K2PtC2, thin film exposing the (11-20) face, thickness ≈ 10 Å, indices referred to the ordered cell, Cs substituted for the outermost K
functional: DFT-PBEsol
mean nearest-neighbor separation: 2.070 Å
thickness excluding van der Waals radii: 8.435 Å
minimum distance d_min from a substitution site to any atom in the rest of the slab: 2.964 Å

Cu2Al3 (space group P-3m1), (0001) surface, 10.1 Å film
functional: DFT-PBE
D(E) averaged from about 0.2 eV below to about 0.2 eV above EF: 0.430 states/eV per atom

ordered PbS0.8Se0.2(010) surface (space group C2/m, No. 12), t_film = 8.6 Å
functional: DFT-PBE
surface energy per unit area: 0.2 J/m²

ilmenite-type MnNiO3(0001) surface, t_film = 9.1 Å
functional: DFT-PBE
remark: not the ground state; doubtful
surface energy per unit area: 0.3 J/m²

PdZnAl6 (space group Pmmm, No. 47), neutral aluminum vacancy (site 1 of 3), 32 atoms per supercell
functional: DFT-PBEsol
average outward relaxation of the first-neighbor shell around the defect: -0.034 Å
maximum host-atom displacement Δr_max: 0.087 Å

ordered ScGa0.5Al0.5O3 (space group R3, No. 146), neutral oxygen vacancy (site 2 of 2), 40-site supercell, all Δμ = 0 relative to the elemental phases
functional: DFT (r2SCAN)
formation energy E_f: 6.6 eV

YTaMoW3 (space group R3m, No. 160)
functional: DFT (r2SCAN)
calculated band gap: 0.0 eV

Hf2ZrC3(10-10) surface (space group P-3m1, No. 164), t_film = 5.7 Å
functional: DFT-PBEsol
surface energy per unit area: 4.1 J/m²

FeRh2Ni(11-20) surface (space group P-6m2, No. 187), t_film = 7.8 Å
functional: DFT-PBEsol
remark: doubtful
work function φ: 4.6 eV

orthorhombic InS (space group Pnnm), neutral S vacancy, 32-atom cell
functional: HSE06@PBE
remark: doubtful
calculated largest gap near EF: 0.980 eV
calculated HOMO-LUMO gap: 0.980 eV
measured: undoped InS (Pnnm): band gap = 1.9 eV (single crystal, 300 K, optical measurements)

GaSe, 2D slab
functional: DFT (r2SCAN)
ionisation energy: 6.1 eV

Cu2GaAl2(11-20) surface (space group P3m1, No. 156), t_film = 8.2 Å
functional: DFT-PBEsol
remark: doubtful
D(E) averaged from about 0.2 eV below to about 0.2 eV above EF: 0.260 states/eV per atom

4H-CdI2
functional: SevenNet-0+D3(BJ) (machine-learned potential)
formation energy per atom: -0.9 eV/atom
measured: CdI2 (phase not stated): formation enthalpy = -0.701 eV/atom (298 K)

ordered Sn0.5Si1.5GeC (space group Pmm2, No. 25), +3% biaxial strain in the (001) plane, indexed on the ordered cell
functional: optB88-vdW
D(E) averaged from about 0.4 eV below to about 0.4 eV above EF: 0.235 states/eV per atom

SrS2 (space group I4/mcm, No. 140), neutral sulfur self-interstitial, 24-atom host supercell, S-rich regime
functional: WC
remark: doubtful: it includes the strain energy of another functional's geometry
formation energy E_f: 1.3 eV

ordered Sn0.75Ge0.25Se2 (space group P-3m1, No. 164), 2D slab, 1 ML
functional: DFT (LDA)
electron affinity: 5.8 eV

ordered Ge0.625Si0.375 (space group P3m1, No. 156), gallium atom occupying a silicon lattice site (site 1 of 3), with 16.7% gallium
functional: GFN1-xTB (tight binding)
calculated HOMO-LUMO gap: 0.000 eV

Heusler TiRu2Al
functional: DFT-PBEsol
a: 6.026 Å
density ρ: 8.410 g/cm³
mean nearest-neighbor separation: 2.609 Å
minimum atomic pair distance r_min: 2.609 Å

1T-PtSe2 (space group P-3m1, No. 164)
functional: PBE+D3(BJ)
volume: 20 Å³/atom
measured: volume = 20.18 Å³/atom (diffraction)

ordered Ga0.75Al0.25As0.25Sb0.75 (space group P3m1, No. 156), selenium atom occupying an antimony lattice site (next to 3 Al and 1 Ga), with 16.7% selenium
functional: DFT-PBE
D(E) averaged from about 0.4 eV below to about 0.4 eV above EF: 0.144 states/eV per atom

Na2SO4 (space group Cmcm)
functional: DFT-PBEsol
direction-averaged optical dielectric constant: 2.303
directionally averaged long-wavelength refractive index: 1.518
measured: Na2SO4 (Fddd): refractive index = 1.485 (at 589 nm)

Cu4OS (space group P-43m, No. 215)
functional: DFT-PBEsol
a: 4.530 Å
density ρ: 5.399 g/cm³
mean nearest-neighbor separation: 1.876 Å
average distance from S to its 4 nearest neighbors: 2.090 Å

Ga2BAs3 (space group Imm2)
functional: DFT-PBE
volume: 20 Å³/atom

Hf2ZrNb2S10 (space group Cm, No. 8)
functional: PBE+D3(BJ)
volume: 20 Å³/atom

ordered Hg0.5Zn0.5O(11-20) surface (space group P3m1, No. 156), t_film = 5.1 Å
functional: DFT-PBE
ionisation energy: 6.1 eV

chalcopyrite CuGaSe2(110) surface, t_film = 7.8 Å
functional: DFT (r2SCAN)
electron affinity: 3.7 eV
measured: CuGaSe2 (I-42d): electron affinity = 4 eV

PbGeSi14 (space group P-42m, No. 111), indium atom occupying a silicon lattice site (site 5 of 5), on 1 of 28 sublattice sites
functional: optB88-vdW
remark: doubtful: it includes the strain energy of another functional's geometry
energy of substitution: 0.7 eV

CaMn2PAs(11-20) surface (space group P3m1, No. 156), t_film = 7.5 Å
functional: DFT (r2SCAN)
D(E) averaged from about 0.2 eV below to about 0.2 eV above EF: 0.578 states/eV per atom
spin polarisation near the Fermi level: -0.59 %
maximum site-projected spin moment: 3.044 Bohr magnetons

ordered In0.5Ga0.5Se0.5Te0.5 (space group R3m, No. 160)
functional: r2SCAN+D3(BJ)
CBM effective mass: 0.12 mₑ

antiperovskite La3InN (space group Pm-3m), neutral In vacancy, 40-atom cell
functional: DFT (r2SCAN)
D(E) averaged from about 0.4 eV below to about 0.4 eV above EF: 0.644 states/eV per atom

BiSbSe2S (space group R3m, No. 160)
functional: PBE+D3(BJ)
density ρ: 6.572 g/cm³
mean nearest-neighbor separation: 2.811 Å
a: 4.038 Å
unit-cell edge length c: 27.95 Å
average distance from S to its 3 nearest neighbors: 2.696 Å
average distance from Se to its 3 nearest neighbors: 2.909 Å

MgCdZnS3 (space group P3m1), neutral Mg-on-Zn antisite, 24-atom cell
functional: HSE06@PBE
calculated HOMO-LUMO gap: 2.935 eV